{"formula": "CoNiCu", "sg": "P-3m1, No. 164", "xc": "DFT-PBEsol", "volume [Å³/atom]": 11}
{"formula": "ε-GaSe(10-17) slab", "xc": "r2SCAN+rVV10", "remark": "perhaps lowered by a distortion", "surface energy [J/m2]": 0.7}
{"formula": "Ba3WInP4", "sg": "P-1, No. 2", "xc": "DFT-r2SCAN", "volume [Å³/atom]": 30}
{"formula": "Fe2OsAl", "sg": "Imma, No. 74", "xc": "r2SCAN with spin-orbit coupling in second variation", "orbital moment of the most magnetic atom in r2SCAN [μB]": 0.092}
{"formula": "GeMoO4", "sg": "Amm2, No. 38", "xc": "DFT-r2SCAN", "volume [Å³/atom]": 11}
{"formula": "Hf10MnSb5(100) slab", "sg": "I422, No. 97", "xc": "DFT-r2SCAN", "surface energy [J/m2]": 1.5}
{"formula": "MgMnPd2", "sg": "Pmma, No. 51", "xc": "DFT-r2SCAN", "largest atomic moment [μB]": 4.14, "magnetisation [T]": 0.00, "size of the spin polarisation at Fermi level [%]": 0.00, "lead of parallel spins over the best other order [meV per magnetic atom]": -22.6}
{"formula": "AuTl2", "sg": "P4/nmm, No. 129", "case": "non-spin-polarized", "xc": "DFT-r2SCAN", "formation energy [eV/atom]": 0.0}
{"formula": "Co2MnO4", "sg": "P4122, No. 91", "xc": "r2SCAN+U", "density [g/cm³]": 5.44, "energy above competing phases [meV/atom]": -11}
{"formula": "FeNiSbAs", "sg": "Pmn21, No. 31", "xc": "DFT-r2SCAN", "volume [Å³/atom]": 16}
{"formula": "antiperovskite Mn3InN", "sg": "Pm-3m", "xc": "DFT-r2SCAN", "formation energy [eV/atom]": -0.3}
{"formula": "Ca5Zr3Ge7TeO28", "sg": "P2/m, No. 10", "xc": "DFT-r2SCAN", "density [g/cm³]": 5.40, "energy above competing phases [meV/atom]": 10, "cohesive energy [eV/atom]": 5.65}
{"formula": "MgTi2O5", "sg": "C2/m, No. 12", "xc": "DFT-r2SCAN", "volume [Å³/atom]": 11, "measured": "MgTi2O5 (Cmcm): volume 11.37 Å³/atom (diffraction)"}
{"formula": "LaCuZrN2", "sg": "P4/mmm", "xc": "DFT-r2SCAN", "density [g/cm³]": 6.15, "energy above competing phases [meV/atom]": 261, "cohesive energy [eV/atom]": 5.76, "states at Fermi level [per eV per atom]": 0.24}
{"formula": "TcSi3", "sg": "Cmce, No. 64", "xc": "DFT-r2SCAN", "formation energy [eV/atom]": 0.0}
{"formula": "Ni2Pd7Te", "sg": "C2/m, No. 12", "xc": "DFT-PBEsol", "remark": "the magnetic order is undecided", "magnetic moment [μB/atom]": 0.2}
{"formula": "Ce2CoSe4", "sg": "Pc, No. 7", "xc": "DFT-r2SCAN", "lead of the best altermagnetic order over the best other [meV per magnetic atom]": -1.2}
{"formula": "Na4NbB3N6", "sg": "Im-3m, No. 229", "xc": "DFT-r2SCAN", "formation energy [eV/atom]": -0.8}
{"formula": "NiTiTe4", "sg": "P-3m1, No. 164", "xc": "r2SCAN+rVV10", "formation energy [eV/atom]": -0.5}
{"formula": "BiMoSbSe5", "sg": "P-1, No. 2", "xc": "r2SCAN+rVV10", "magnetic moment [μB/atom]": 0.0}
{"formula": "Cd2Zn3O5", "sg": "Pmn21", "xc": "DFT-r2SCAN", "volume [Å³/atom]": 12}
{"formula": "BiTiOsO6(01-15) slab", "sg": "R3, No. 146", "xc": "DFT-r2SCAN", "surface energy [J/m2]": 0.8}
{"formula": "ZrSnGe", "sg": "Cmcm, No. 63", "xc": "DFT-PBEsol", "density [g/cm³]": 7.12, "states at Fermi level [per eV per atom]": 0.41}
{"formula": "WCu3As4", "sg": "P-3m1, No. 164", "case": "non-spin-polarized", "xc": "r2SCAN+rVV10", "volume [Å³/atom]": 16}